With GGA-PBE, we obtain for cubic Si4Ge3C (No. 215) (uniaxial strain ∥ [111]: +2%) a volume of 18.7 Å³ per atom.
With GGA-PBE, we obtain for orthorhombic CoCuAl2 (No. 67) a lattice constant a of 5.020 Å, a lattice constant b of 7.906 Å, a lattice constant c of 5.042 Å, a density of 5.857 g/cm³, a mean distance to the nearest neighbour of 2.504 Å and a shortest distance from Co to its first shell of neighbours of 2.501 Å.
Calculations on orthorhombic Ce2HfO6 (No. 71) (uniaxial strain ∥ [100]: +3%) with PET-OMat-S (machine-learned potential) yield an energy relative to the unstrained cell of 5.550 meV/atom and a uniaxial stress, positive in tension of 4.671 GPa.
Calculations on orthorhombic Ta2O5 (No. 59) with SevenNet-l3i5 (machine-learned potential) yield an energy relative to the I4/mmm structure of -124.3 meV/atom.
Calculations on Ta3VC4 (P21/m) (-2% biaxial strain in the (001) plane) with PET-OMAD-S (machine-learned potential) yield an energy relative to the unstrained cell of 13.11 meV/atom and a mean in-plane stress, positive in tension of -10.32 GPa.
With GGA-PBE, we obtain for orthorhombic PdSi a density of states within about 0.4 eV of the Fermi level of 0.280 states/eV per atom.
Calculations on Mn3IrCu2Al6 (P2/m) (at 4.5 GPa) with GGA-PBE yield a net magnetic moment of 0.50 μB per atom.
Calculations on monoclinic ordered W0.5Mo0.5Se1.75Te0.25 (No. 8) ((100) biaxial strain, ε = +1.5%) with HSE06@PBE yield a calculated smallest direct gap of 1.477 eV.
Calculations on rhombohedral ordered InGa0.5Al0.5O3 (No. 146) ((11-20) biaxial strain, ε = +0.5%) with MACE-MPA-0 (machine-learned potential) yield an energy relative to the unstrained cell of 0.499 meV/atom and a mean in-plane stress, positive in tension of 1.421 GPa.
Calculations on CoFe (Pmm2) (-3% biaxial strain in the (001) plane, other dimensions held) with GGA-PBEsol yield a spin polarisation near the Fermi level of -51.96 %, a largest spin moment on one atom of 2.515 μB and a mean in-plane stress, positive in tension of -18.84 GPa. Experiment gives unstrained CoFe (ordered CsCl type, Pm-3m) an ordered moment of 3.05 μB (for Fe, approximate).
Calculations on Ti2Pt2SiGe (P-4m2) (-1.2% uniaxial strain along [100]) with GW (G₀W₀@PBEsol) yield a calculated band gap of 1.20 eV.
Calculations on cubic Si3N4 (under 4 GPa pressure) with PET-OMat-S (machine-learned potential) yield a volume of 8.3 Å³ per atom. Experiment gives Si3N4 (P63/m) at ambient pressure a volume of 10.39 Å³/atom (200 K, diffraction).
With GGA-PBE, we obtain for an isolated sheet of ordered InSe0.5S0.5 (remark: doubtful) an ionization potential of 6.23 eV.
Calculations on cubic MnO2 (No. 225) with GGA-PBEsol yield a formation energy of -1.40 eV per atom. When MnO2 (phase not stated) is measured, the formation enthalpy is -125 kcal/mol (298 K).
With HSE, we obtain for an isolated sheet of GeCrTe3 (strained +2.4% along both in-plane axes) an electron affinity of 4.44 eV.
With GW (G₀W₀@PBE), we obtain for trigonal ZnSiN2 (No. 156) a calculated band gap of 1.73 eV.